Task: estimate the DFT-r2SCAN result for Al4PN2Sb (space group Pm).
Answer: volume 15.5 Å³/atom

Task: estimate the DFT-PBEsol result for N2Ti2VW (space group P4mm, no. 99).
Answer: energy of formation -0.64 eV/atom

Q: What does DFT-PBEsol give for scheelite-type lutetium orthovanadate?
A: The volume is 11.2 Å³/atom.
In the lab, LuVO4 (I41/amd) shows a volume of 12.80 Å³/atom (298 K, diffraction).

Q: What does BEEF-vdW give for AlBaPdSi2 (space group I-4m2, no. 119)?
A: The density of states within about 0.2 eV of the Fermi level is 0.291 states/eV per atom.

Task: estimate the TASK result for FeInRh2 (space group P4/mmm, no. 123) (at p = 3 GPa).
Answer: density of states within about 0.2 eV of the Fermi level 0.567 states/eV per atom, mean Fermi velocity 3.376 10⁵ m/s, spin polarisation near the Fermi level -45.52 % and largest spin moment on one atom 3.586 μB

Task: estimate the optB88-vdW result for spinel MgV2O4 (space group Fd-3m) (+3% biaxial strain in the (001) plane) (remark: not the ground state).
Answer: density of states within about 0.4 eV of the Fermi level 0.570 states/eV per atom, spin polarisation near the Fermi level 84.29 % and largest spin moment on one atom 1.781 μB
Experimentally, MgV2O4 (Fd-3m) has an ordered moment of 0.47 μB (for V, the component along c, at a low temperature, by neutron diffraction, on a single crystal).

Q: What does DFT-HSE06 give for Mo3Nb2 (space group R-3m, no. 166)?
A: The volume is 16.3 Å³/atom.

Q: What does DFT-r2SCAN give for BaLa2Mg3 (space group P4/mmm, no. 123)?
A: The lattice constant a is 4.072 Å, the lattice constant c is 12.54 Å, the density is 3.896 g/cm³, the mean distance to the nearest neighbour is 3.508 Å, the shortest distance from Mg to its first shell of neighbours is 3.446 Å and the longest distance from Mg to its first shell of neighbours is 4.072 Å.

Task: estimate the DFT-HSE06 result for B4NbTi (space group P6/mmm, no. 191).
Answer: calculated band gap 0.00 eV

Q: What does DFT-r2SCAN give for AuNaS2 (space group P4/mbm, no. 127)?
A: The energy of formation is -0.59 eV/atom.

Q: What does HSE12s give for Mo4TaW (space group Cmmm, no. 65)?
A: The volume is 15.8 Å³/atom.

Task: estimate the GW (G0W0 from PBEsol) result for post-perovskite calcium stannate.
Answer: calculated band gap 4.24 eV
Experiment gives CaSnO3 (Pnma) an optical gap of 4.44 eV (at an unstated temperature).

Q: What does DFT-HSE06 give for AgIrRu2 (space group Pmmm, no. 47)?
A: The density of states within about 0.2 eV of the Fermi level is 0.810 states/eV per atom and the mean Fermi velocity is 4.482 10⁵ m/s.

Task: estimate the DFT-HSE06 result for CoIn5La (space group P4/mmm, no. 123).
Answer: volume 23.3 Å³/atom

Q: What does DFT-PBEsol give for β-silicon nitride (-2% uniaxial strain parallel to [0001])?
A: The calculated band gap is 4.38 eV.
In the lab, unstrained Si3N4 (amorphous) shows a band gap of 5.0 eV (approximate value).

Q: What does HISS+SOC give for Ba2Rh (space group P-3m1) (on the lattice of Ba2Au)?
A: The calculated band gap is 0.00 eV.

Q: What does N12 give for Mg4PAsI2 (space group P2/m)?
A: The hole mass (harmonic mean over directions) is 0.298 m_e.

Task: estimate the WC result for PtRu (space group P4/mmm, no. 123).
Answer: density of states within about 0.2 eV of the Fermi level 1.372 states/eV per atom and mean Fermi velocity 4.747 10⁵ m/s

Q: What does DFT-PBEsol give for CsNaS (space group P-6m2, no. 187)?
A: The lowest optical phonon at the zone centre (negative if imaginary) is 70.47 cm⁻¹, the mean electronic relative permittivity is 3.916 and the long-wavelength refractive index (mean over directions) is 1.979.

Task: estimate the DFT-HSE06 result for FeNi3 (space group I4/mmm) (on the lattice of FePd3).
Answer: calculated band gap 0.00 eV

Q: What does MS0 give for OSc3Zn (space group Pm-3m, no. 221)?
A: The density of states within about 0.2 eV of the Fermi level is 0.432 states/eV per atom.

Task: estimate the PET-OMAD-S (machine-learned potential) result for BaCu (space group P6_3/mmc, no. 194).
Answer: energy of formation 0.03 eV/atom

Task: estimate the DFT-r2SCAN result for scandium oxide (space group Pbcn, no. 60) (lattice fixed to that of In2O3) (remark: without LO-TO splitting).
Answer: top optical phonon 576 cm-1
In the lab, unstrained Sc2O3 (Ia-3) shows a highest zone-centre phonon of 669 cm⁻¹ (powder, Raman).

Task: estimate the rVV10 result for silicon telluride (space group R-3m, no. 166) (remark: without LO-TO splitting).
Answer: top optical phonon 302 cm-1

Q: What does DFT-PBEsol give for Sr4NiPtCu2P4 (space group Imm2) (-1% biaxial strain in the (001) plane) (remark: without LO-TO splitting)?
A: The top optical phonon is 345 cm-1.

Task: estimate the DFT-r2SCAN result for ilmenite-type ZnSnO3 (space group R-3) (-1.5% biaxial strain in the (0001) plane) (remark: without LO-TO splitting).
Answer: top optical phonon 650 cm-1

Task: estimate the DFT (LDA) result for MAX-phase CGeV2 (remark: doubtful: it includes the strain energy of another functional's geometry).
Answer: energy of formation -0.57 eV/atom

Task: estimate the DFT (LDA) result for Rh2CuAl (space group P4/mmm).
Answer: density of states within about 0.2 eV of the Fermi level 1.006 states/eV per atom and mean Fermi velocity 2.828 10⁵ m/s

Q: What does DFT-HSE06 give for C2Ga2Mo3Zr (space group P3m1, no. 156)?
A: The calculated band gap is 0.00 eV.

Q: What does HSE03 give for In3Pd2 (space group P-3m1, no. 164) (-0.8% (0001) biaxial strain)?
A: The calculated band gap is 0.00 eV.

Q: What does DFT-PBEsol give for Sn2Ge4SiC (space group Fmm2) (+1.6% uniaxial strain along [001])?
A: The lowest optical phonon at the zone centre (negative if imaginary) is 70.24 cm⁻¹.

Task: estimate the DFT-PBEsol result for antiperovskite Cr3NPt (remark: not the ground state; doubtful).
Answer: volume 10.9 Å³/atom